Simulation summary

We ran DFT-PBEsol on intermetallic Fe₂CoNi₂ [I4mm] (-3.6% uniaxial strain along [001]) and found that its lattice constant a is 2.462 Å, its lattice constant c is 17.44 Å, its density is 9.050 g/cm³, its mean distance to the nearest neighbour is 2.434 Å, its shortest distance from Co to its first shell of neighbours is 2.407 Å and its longest distance from Co to its first shell of neighbours is 2.485 Å.
When GeTiO₄ [P312] (-1% biaxial strain in the (0001) plane) is calculated with DFT-r2SCAN, the lattice constant a is 5.518 Å, the lattice constant c is 9.445 Å, the density is 2.460 g/cm³, the mean distance to the nearest neighbour is 1.752 Å, the shortest distance from Ge to its first shell of neighbours is 1.721 Å and the longest distance from Ge to its first shell of neighbours is 1.740 Å.
When titanium molybdenum nickel germanide (TiMo₂NiGe₈) [Pm] is calculated with DFT-PBE, the lattice constant a is 6.590 Å, the lattice constant b is 3.501 Å, the lattice constant c is 8.495 Å, the density is 7.477 g/cm³, the mean distance to the nearest neighbour is 2.573 Å and the β of the conventional cell is 94.71 °.
We ran PBE+D3(BJ) on 1T-SnSe₂ (-3% biaxial strain in the (0001) plane) and found that its lattice constant a is 3.726 Å, its lattice constant c is 6.187 Å, its density is 6.174 g/cm³, its mean distance to the nearest neighbour is 2.700 Å, its shortest distance from Se to its first shell of neighbours is 2.700 Å and its longest distance from Se to its first shell of neighbours is 2.700 Å. Measurements on unstrained SnSe2 (P-3m1) find a = 3.808, c = 6.129 Å (powder X-ray diffraction). Measurements on unstrained SnSe2 (trigonal, P-3m1) find a density of 6.01 g/cm³.
When PtCu5Al2 [R-3m] (at 6 GPa) is calculated with DFT-r2SCAN, the lattice constant a is 4.095 Å, the lattice constant c is 20.11 Å, the density is 9.667 g/cm³, the mean distance to the nearest neighbour is 2.445 Å, the shortest distance from Al to its first shell of neighbours is 2.448 Å and the longest distance from Al to its first shell of neighbours is 2.943 Å.
We ran DFT-PBE on ordered Mg₀.₅Zn₀.₅O [P3m1] and found that its lattice constant a is 3.298 Å, its lattice constant c is 10.44 Å, its density is 4.112 g/cm³ and its mean distance to the nearest neighbour is 1.996 Å.
When titanium oxide (TiO₂) [P3₁21] (+1.5% uniaxial strain along [0001]) is calculated with DFT-PBE, the lattice constant a is 5.714 Å, the lattice constant c is 6.414 Å, the density is 2.193 g/cm³, the mean distance to the nearest neighbour is 1.822 Å, the shortest distance from O to its first shell of neighbours is 1.822 Å and the longest distance from O to its first shell of neighbours is 1.822 Å. Measurements on unstrained TiO2 (α) find a density of 4.14 g/cm³.
We ran DFT-PBE on titanium cobalt aluminum carbide (Ti₃CoAl₂C) [Fd3̄m] and found that its lattice constant a is 11.43 Å.
When CuAu-ordered In₀.₅Ga₀.₅Sb (+1% uniaxial strain along [110]) is calculated with DFT-PBEsol, the lattice constant a is 4.482 Å, the lattice constant c is 6.305 Å, the density is 5.614 g/cm³, the mean distance to the nearest neighbour is 2.710 Å, the shortest distance from Sb to its first shell of neighbours is 2.679 Å and the longest distance from Sb to its first shell of neighbours is 2.803 Å.
We ran DFT-PBEsol on intermetallic Ti₃Ni₃Al₂ [Pm] (+2% uniaxial strain along [001]) and found that its lattice constant a is 5.035 Å, its lattice constant b is 4.142 Å, its lattice constant c is 5.407 Å, its density is 5.788 g/cm³, its mean distance to the nearest neighbour is 2.490 Å and its shortest distance from Ti to its first shell of neighbours is 2.468 Å.
When intermetallic Ti₂MoNbRu₄ [Pmmm] (-3.6% biaxial strain in the (100) plane) is calculated with DFT-PBE, the lattice constant a is 3.162 Å, the lattice constant b is 5.851 Å, the lattice constant c is 6.269 Å, the density is 9.864 g/cm³, the mean distance to the nearest neighbour is 2.636 Å and the shortest distance from Nb to its first shell of neighbours is 2.722 Å.
We ran DFT-PBEsol on gold antimonide (Au₅Sb) [R32] (+1.6% biaxial strain in the (0001) plane) and found that its lattice constant a is 5.268 Å, its density is 16.71 g/cm³, its mean distance to the nearest neighbour is 2.859 Å, its shortest distance from Sb to its first shell of neighbours is 2.908 Å, its longest distance from Sb to its first shell of neighbours is 3.042 Å and its strain normal to the (0001) plane is -2.061 %.
We ran DFT-r2SCAN on InZr₂C MAX phase [P6₃/mmc] (-1% biaxial strain in the (0001) plane) and found that its lattice constant a is 3.328 Å, its lattice constant c is 15.12 Å, its density is 7.079 g/cm³, its mean distance to the nearest neighbour is 2.513 Å, its shortest distance from In to its first shell of neighbours is 3.182 Å and its longest distance from In to its first shell of neighbours is 3.328 Å. Experiment gives unstrained InZr2C (MAX phase, P63/mmc) a = 3.34, c = 14.91 Å. Experiment gives unstrained InZr2C (P63/mmc) a density of 7.1 g/cm³ (theoretical density from lattice parameters).
When ordered CsCl₀.₅Br₀.₅ [P4/mmm] (-3% biaxial strain in the (001) plane) is calculated with DFT-PBEsol, the lattice constant a is 5.701 Å, the lattice constant c is 4.231 Å, the density is 4.603 g/cm³, the mean distance to the nearest neighbour is 3.550 Å, the shortest distance from Cl to its first shell of neighbours is 3.550 Å and the longest distance from Cl to its first shell of neighbours is 3.550 Å.
We ran DFT-PBEsol on ScLuSi₂O₇ [C2] (+2.4% biaxial strain in the (100) plane) and found that its lattice constant a is 6.508 Å, its lattice constant b is 8.837 Å, its lattice constant c is 4.813 Å, its density is 4.781 g/cm³, its mean distance to the nearest neighbour is 1.735 Å and its shortest distance from Sc to its first shell of neighbours is 2.113 Å.
We ran DFT-PBEsol on sodium zinc arsenide (NaZnAs) [P4/nmm] (+1.5% biaxial strain in the (001) plane) and found that its lattice constant a is 4.186 Å, its lattice constant c is 6.979 Å, its density is 4.435 g/cm³, its mean distance to the nearest neighbour is 2.729 Å, its shortest distance from As to its first shell of neighbours is 2.582 Å and its longest distance from As to its first shell of neighbours is 2.582 Å. As measured, unstrained NaZnAs (P4/nmm) has a = 4.176 Å.
We ran DFT-PBEsol on cobalt palladium silicide (Co₂Pd₃Si₁₀) [I4/mmm] (+1.6% biaxial strain in the (001) plane) and found that its lattice constant a is 3.881 Å, its lattice constant c is 28.76 Å, its density is 5.504 g/cm³, its mean distance to the nearest neighbour is 2.384 Å, its shortest distance from Co to its first shell of neighbours is 2.302 Å and its longest distance from Co to its first shell of neighbours is 2.352 Å.
We ran DFT-PBEsol on BaSrRu2O6 [Amm2] (+0.8% uniaxial strain along [100]) and found that its lattice constant a is 7.520 Å, its lattice constant b is 3.244 Å, its lattice constant c is 10.28 Å, its density is 6.927 g/cm³, its mean distance to the nearest neighbour is 2.112 Å and its shortest distance from Sr to its first shell of neighbours is 2.531 Å.
When NaAgSe [P4/nmm] is calculated with DFT-PBEsol, the lattice constant a is 4.588 Å, the lattice constant c is 6.487 Å, the density is 5.104 g/cm³ and the mean distance to the nearest neighbour is 2.789 Å.
We ran DFT-PBE on FeKSSe [Cc] (+3.6% biaxial strain in the (001) plane) (remark: not the ground state) and found that its lattice constant a is 7.431 Å, its lattice constant b is 11.97 Å, its lattice constant c is 5.446 Å, its density is 3.075 g/cm³, its mean distance to the nearest neighbour is 2.502 Å and its shortest distance from Se to its first shell of neighbours is 2.335 Å.
When ordered ZnSi₀.₅Ge₀.₅P₂ [Pc] is calculated with DFT-r2SCAN, the lattice constant a is 6.249 Å, the lattice constant b is 6.517 Å, the lattice constant c is 9.850 Å, the density is 3.804 g/cm³, the mean distance to the nearest neighbour is 2.284 Å and the β of the conventional cell is 129.3 °.
We ran DFT-PBE on intermetallic TiCuAl₄ [Amm2] and found that its lattice constant a is 3.866 Å, its lattice constant b is 3.942 Å, its lattice constant c is 11.98 Å, its density is 3.990 g/cm³, its mean distance to the nearest neighbour is 2.731 Å and its shortest distance from Ti to its first shell of neighbours is 2.764 Å.
We ran DFT-PBEsol on intermetallic GdOs₃Pb₂ [P6/mmm] (at 3 GPa) and found that its lattice constant a is 5.609 Å, its lattice constant c is 4.367 Å, its density is 15.94 g/cm³, its mean distance to the nearest neighbour is 2.805 Å and its mean distance from the Gd site to its 18 nearest neighbours is 3.449 Å.
We ran DFT-PBEsol on Mg3ZnO4 [Cmmm] (-3% biaxial strain in the (001) plane) and found that its lattice constant a is 5.791 Å, its lattice constant b is 8.197 Å, its lattice constant c is 3.046 Å, its density is 4.646 g/cm³, its mean distance to the nearest neighbour is 2.045 Å and its shortest distance from Mg to its first shell of neighbours is 2.030 Å.
When ruthenium platinum nickel germanide (Ru₃PtNi₃Ge₄) [P3m1] is calculated with DFT-PBEsol, the lattice constant a is 4.010 Å, the lattice constant c is 10.84 Å, the density is 10.62 g/cm³, the mean distance to the nearest neighbour is 2.415 Å, the shortest distance from Ge to its first shell of neighbours is 2.316 Å and the longest distance from Ge to its first shell of neighbours is 2.823 Å.
We ran rVV10 on GePb₂C₂ [R3m] (at 3 GPa) and found that its lattice constant a is 3.817 Å, its lattice constant c is 50.51 Å, its density is 7.988 g/cm³, its mean distance to the nearest neighbour is 2.093 Å, its shortest distance from Ge to its first shell of neighbours is 1.961 Å and its longest distance from Ge to its first shell of neighbours is 2.444 Å.
We ran DFT-PBEsol on ordered Zr₀.₅Ti₀.₅Ge₀.₅Si₀.₅S₄ [I4̄m2] (at 10 GPa) and found that its lattice constant a is 7.764 Å, its lattice constant c is 7.613 Å, its density is 3.591 g/cm³, its mean distance to the nearest neighbour is 2.188 Å and its mean distance from the S site to its first shell of neighbours is 2.133 Å.
We ran DFT-r2SCAN on cadmium magnesium zinc oxide (Cd₃MgZn₂O₆) [P31m] and found that its lattice constant a is 5.859 Å, its lattice constant c is 5.626 Å, its density is 5.841 g/cm³, its mean distance to the nearest neighbour is 2.018 Å, its shortest distance from O to its first shell of neighbours is 1.939 Å and its longest distance from O to its first shell of neighbours is 2.199 Å.
We ran PBE+U on Na2Ni2B2O7 [Cc] and found that its lattice constant a is 4.927 Å, its lattice constant b is 8.476 Å, its lattice constant c is 15.28 Å and its β of the conventional cell is 90.60 °.
When ordered AlAs₀.₅Sb₀.₅ [P3m1] is calculated with DFT-PBE, the lattice constant a is 4.215 Å, the lattice constant c is 6.948 Å, the density is 3.893 g/cm³ and the mean distance to the nearest neighbour is 2.544 Å.
When SrGaAl2As [P3m1] is calculated with DFT-r2SCAN, the lattice constant a is 4.233 Å, the lattice constant c is 7.534 Å, the density is 4.065 g/cm³ and the mean distance to the nearest neighbour is 2.649 Å.
When silver bismuth oxide (AgBiO₂) [P4mm] is calculated with DFT-PBEsol, the lattice constant a is 4.039 Å, the density is 9.703 g/cm³ and the mean distance to the nearest neighbour is 2.273 Å.